According to HSE06, CaNbAsSe (P63mc) has an energy of formation of -1.16 eV per atom.

According to r2SCAN+rVV10, AgPb2InS4 (C2/m) has a static permittivity of 43.4.

At the r2SCAN level, CsLa(CN2)2 (C2) shows a density of 3.73 g/cm³ and a cohesive energy of 5.67 eV/atom.

According to r2SCAN, CdGa3Sb4 (P-43m) has a net moment of 0.00 μB per atom.

According to a learned potential, at 300 K with vibrations, on a structure that the potential relaxed and DFT didn't, MgRh6PbB (F-43m) has a volume at 300 K with vibrations by a learned potential of 14.22 Å³ per atom.

At the HSE06 with spin-orbit coupling level, Ca4Bi2Te3Br2 (R-3m) shows a band gap by HSE06 with spin-orbit coupling of 0.33 eV and a topological band gap by HSE06 of 0.33 eV.

According to r2SCAN, Sn2OF2 (C2/m) has a computed Kane energy of the transition across the least direct gap of 2.26 eV.

According to r2SCAN, DySbOSe2 (Pmn21) (remark: 4f moments left out) has a net moment of 0.00 μB per atom.

According to r2SCAN, CoPdO2 (P63/mmc) has a share of sunlight that a flat surface absorbs of 56 % and a transmittance of daylight through a film 200 nm thick of 0.0 %.

According to r2SCAN, InSnF3 (P4/nmm) has a density of 4.92 g/cm³ and a cohesive energy of 3.78 eV/atom.

At the r2SCAN+rVV10, from the Fermi surface level, LiZnSi (P-6m2) shows a mean plasma frequency of 4.14 eV.

According to HSE06, Al2Si2O7 (P-31m) has an electronic permittivity of 2.51, a lowest optical vibration at Γ of 229 cm⁻¹ and a highest vibration at Γ, with the longitudinal shift of 1307 cm⁻¹.

According to r2SCAN+rVV10, Na2Ge3O7 (Cmc21) has a net moment of 0.00 μB per atom.

According to r2SCAN, ZnSnSb2 (I-42d) has a volume of 31.5 Å³ per atom.

Experiment gives BiOBr (P4/nmm) a volume of 20.64 Å³/atom (diffraction). At the r2SCAN+D4 level, tetragonal BiOBr (P4/nmm) shows a volume of 21.2 Å³ per atom.

According to rev-vdW-DF2, ordered Sb2Te1.5Se1.5 (Cm) has a volume of 30.2 Å³ per atom.

According to PBE, YSeS (P4/nmm) (wavelength: 633, thickness: 10) has a yellowness b* of 24, a chroma C* of 32, a share of sunlight that a flat surface absorbs of 45 %, a share of daylight that a film 10 nm thick passes of 79 % and a width of the hyperbolic range of photon energy of 1.76 eV.

At the r2SCAN level, Ag3MoO3F3 (R3) shows an energy of formation of -1.58 eV per atom.

According to HSE06, KLi2NbS4 (I-42m) has a computed least direct gap of 3.03 eV.

According to r2SCAN, K4Mg4H3F9 (Pm-3n) has a computed band gap of 7.29 eV.

At the HSE06 level, KVWO6 (Cc) shows a computed band gap of 3.84 eV.

According to r2SCAN+rVV10, BiClF2 (P-3m1) has a volume of 19.8 Å³ per atom.

According to r2SCAN+rVV10, KB2PO6 (Pna21) has a net moment of 0.00 μB per atom.

At the HSE06+D3 level, tin dibromide (SnBr2) (P-3m1) shows a volume of 33.0 Å³ per atom.

According to r2SCAN, Cs2PbGeCl6 (R3) has a volume of 33.5 Å³ per atom.

When BiOCl (P4/nmm) is measured, the band gap is 3.3 eV (layered tetragonal, powder, diffuse reflectance). At the DD-RSH-CAM with spin-orbit coupling level, bismoclite (bismuth(III) oxychloride) shows a computed band gap of 3.91 eV.

At the r2SCAN level, Cs3Pb2F7 (Cmc21) shows a density of 5.55 g/cm³, an energy above competing phases of 3 meV/atom and a cohesive energy of 3.88 eV/atom.

According to r2SCAN+rVV10, D022 hafnium trialuminide has an energy of formation of -0.42 eV per atom.

According to r2SCAN+rVV10, RaBaPd (P213) has a net moment of 0.00 μB per atom.

At the r2SCAN+rVV10 with independent particles and HSE06's gap, where absorption reaches 1 per μm level, Cs2As3 (Fmmm) (remark: by direct transitions alone, 0.41 eV above the indirect gap) shows a photon energy at which absorption reaches 1 per μm of 1.32 eV.

At the r2SCAN+rVV10 level, LuWSe2Br3 (P-3) shows a density of 6.62 g/cm³, an energy above competing phases of 12 meV/atom and a cohesive energy of 4.69 eV/atom.

According to r2SCAN, Nb2B3 (Cmcm) has an energy of formation of -0.82 eV per atom.